Simulation summary

We ran vdW-DF-cx on RhPd3 [C2/m] (remark: doubtful: it includes the strain energy of another functional's geometry) and found that its E − E(Pmmn) is -52.44 meV/atom. We ran PET-MAD-S 1.6 (machine-learned potential) on CrB-type niobium monoboride [Cmcm] and found that its volume per atom is 11 Å³ per atom. Experiment gives it a volume of 11.39 Å³/atom (diffraction). We ran HLE17 on C18H14N2O2Te2 [P21/c] (remark: doubtful) and found that its hole effective mass (harmonic mean over directions) is 3.783 m_e. When Fe6BGe2 [P-62m] is calculated with r2SCAN, the transverse wave speed c_T in a polycrystalline solid is 3.258 km s⁻¹ and the Debye temperature from elastic wave velocities is 481.5 K.